Simulation summary

A sheet of TiSSe (on the lattice of ZrSSe) was studied in HSE06 (remark: doubtful), where its electron affinity equals 5.03 eV. Within r2SCAN+rVV10, Ge2TiZr (Pmma, orthorhombic) is found to have a density of states within about 0.4 eV of the Fermi level of 0.464 states/eV per atom. Te2TlY (I4/mcm, tetragonal) was studied in LDA (remark: doubtful: the gap is so narrow that the bands may be crossed or inverted), where its calculated smallest direct gap equals 0.150 eV. Within r2SCAN, InSe (I4/mcm) is found to have a density of 5.681 g/cm³, a mean distance to the nearest neighbour of 2.819 Å, a lattice constant a of 8.150 Å, a lattice constant c of 6.822 Å and a mean distance from the In site to its first shell of neighbours of 3.216 Å. Experiment gives InSe (rhombohedral, R3m) a density of 5.53 g/cm³. Within PBE+D3, AlGaO3 (Cm, monoclinic) is found to have a calculated band gap of 3.20 eV. Measurements on AlGaO3 (alloy, R-3c) find a band gap of 6.45 eV (film, XPS energy-loss onset). CaO8PbPt3 (R3m, rhombohedral) (+3% [11-20] uniaxial strain) was studied in PET-OMat-S (machine-learned potential), where its energy relative to the unstrained cell equals 5.525 meV/atom and its uniaxial stress, positive in tension equals 4.098 GPa. TiO2 (Pnma) was studied in HSEsol, where its calculated band gap equals 4.68 eV. As measured, TiO2 (phase not stated) has a band gap of 3.22 eV. zinc silicon nitride (ZnSiN2) (P3m1, trigonal) ([11-20]–[1-100] shear strain: +0.75%) was studied in PBEsol, where its calculated smallest direct gap equals 0.756 eV. Within LDA, GeLa2O6Pb (P4/mmm, tetragonal) is found to have a density of states within about 0.2 eV of the Fermi level of 0.565 states/eV per atom. SrFeGe2O6 (C2/c) was studied in PBE+U, where its lattice constant a equals 10.43 Å, its lattice constant b equals 9.481 Å, its lattice constant c equals 5.582 Å and its β of the conventional cell equals 104.9 °. AlInN2 (P3m1, trigonal) (-0.5% [0001] uniaxial strain) was studied in PBEsol, where its lowest optical phonon at the zone centre (negative if imaginary) equals 143.0 cm⁻¹. Within HSE06@PBE, thallium hexafluorosilicate (Tl2SiF6) (Fm-3m, cubic) (-3% (111) biaxial strain) is found to have a calculated band gap of 5.98 eV. Within PBEsol, a two-dimensional crystal of Mo4S6SeTe (in-plane strain: -1.5%, biaxial) is found to have a mean distance to the nearest neighbour of 2.416 Å, a height between the outermost atoms of 3.527 Å, a shortest distance from S to its first shell of neighbours of 2.377 Å and a longest distance from S to its first shell of neighbours of 2.394 Å. Within PET-OMat-S (machine-learned potential), Ga2LiSc2 (P4/mbm, tetragonal) (+2.4% (100) biaxial strain) is found to have an energy relative to the unstrained cell of 5.049 meV/atom and a mean in-plane stress, positive in tension of 1.611 GPa. Within PBEsol, Ge3Si2C3 (Pm) is found to have a volume of 13.7 Å³/atom. GaIn2As3 (Cmcm) (at 6 GPa) was studied in PBE, where its volume equals 20.7 Å³/atom. defect chalcopyrite mercury thiogallate was studied in PBE, where its calculated smallest direct gap equals 1.549 eV. Experiment gives it a smallest direct gap of 2.84 eV. Within PET-OMat-S (machine-learned potential), MoN2W (P3m1, trigonal) (-4.5% (0001) biaxial strain) is found to have an energy relative to the unstrained cell of 107.2 meV/atom and a mean in-plane stress, positive in tension of -39.61 GPa. S2SbSe2Ta (P-6m2, hexagonal) (+1% [11-20] uniaxial strain) was studied in PBE+D3(BJ), where its density of states within about 0.2 eV of the Fermi level equals 0.610 states/eV per atom, its energy relative to the unstrained cell equals 0.780 meV/atom and its uniaxial stress, positive in tension equals 1.115 GPa. Within PBEsol, rock-salt thallium bromide (lattice fixed to that of TlI) is found to have a mean electron mass of 0.35 m_e. As measured, unstrained TlBr (Pm-3m) has an electron mass of 0.52 m_e (polaron mass, low temperature, cyclotron resonance). K2CO3 (P63/mmc) (-3% uniaxial strain along [0001]) was studied in PBE, where its volume equals 17.0 Å³/atom. Experimentally, unstrained K2CO3 (P21/c) has a volume of 15.71 Å³/atom (diffraction). Within PBEsol, MoSi4Ti3 (Pmmm, orthorhombic) (-2.25% (010) biaxial strain) is found to have a lattice constant a of 3.413 Å, a lattice constant b of 4.433 Å, a lattice constant c of 7.343 Å, a density of 5.259 g/cm³, a mean distance to the nearest neighbour of 2.503 Å and a shortest distance from Si to its first shell of neighbours of 2.494 Å. Co3O8Zn2 (P63mc, hexagonal) (+0.5% (0001) biaxial strain) was studied in r2SCAN, where its lattice constant a equals 5.674 Å, its lattice constant c equals 9.185 Å, its density equals 5.649 g/cm³, its mean distance to the nearest neighbour equals 1.875 Å, its shortest distance from Co to its first shell of neighbours equals 1.819 Å and its longest distance from Co to its first shell of neighbours equals 1.933 Å. Within PBEsol, GeHf2O8Si (I-4, tetragonal) (+2% (100) biaxial strain) is found to have a calculated band gap of 4.09 eV.